DD-r2SCANH gives a neutral O interstitial in PbBPO5 (space group P3121) (24-atom cell) a calculated width of the largest electronic gap close to E<sub>F</sub> of 6.987 eV and a calculated ε(lowest unoccupied) − ε(highest occupied) of 6.987 eV.
SCAN gives neutral antisite Li on the In sublattice in Li<sub>2</sub>InGaTe<sub>4</sub> (lithium indium gallium telluride) (space group I-4, no. 82) (40-site supercell, all Δμ = 0 relative to the elemental phases) (remark: doubtful: it includes the strain energy of another functional's geometry) a formation energy E<sub>f</sub> of 1.4 eV.
LDA gives the Ca-Fe-Al compound CaFe<sub>4</sub>Al<sub>8</sub> (space group C2/m, no. 12) a density of states within about 0.4 eV of the Fermi energy of 0.611 states/eV per atom, a spin polarization ratio near the Fermi energy of -31.43 % and a largest atomic spin magnetic moment of 1.588 Bohr magnetons. Experimentally, CaFe4Al8 (I4/mmm) has an ordered moment of 0.714 μB (for Fe, 4 K, neutron powder diffraction).
PBEsol gives a Bi substitutional on Ag in SrAg<sub>3</sub>Se<sub>3</sub> (strontium silver selenide) (space group R-3, no. 148) (substitution level 1/12) a density of states within about 0.4 eV of the Fermi energy of 0.425 states/eV per atom.
LDA gives the Hf-Ti-Cu compound HfTiCu (space group P4/mmm, no. 123) a density of states within about 0.2 eV of the Fermi energy of 0.591 states/eV per atom.
r²SCAN gives a (001)-oriented film of Pt-Ni compound PtNi<sub>2</sub> (thickness ~11 Å, Co replacing the outermost Ni atoms) a density of states within about 0.2 eV of the Fermi energy of 0.973 states/eV per atom, a spin polarization ratio near the Fermi energy of -78.44 % and a largest atomic spin magnetic moment of 2.241 Bohr magnetons.
PBEsol gives neutral antisite In on the Ga sublattice (site 3 of 3) in InGaAsSb (space group Pmm2, no. 25) (24-site supercell, all Δμ = 0 relative to the elemental phases) a formation energy E<sub>f</sub> of 0.1 eV.
LDA gives the Sc-Hf-Ir compound Sc<sub>2</sub>HfIr<sub>2</sub> (space group P-3m1, no. 164) (remark: doubtful: it includes the strain energy of another functional's geometry) a formation energy per atom of -0.9 eV atom⁻¹.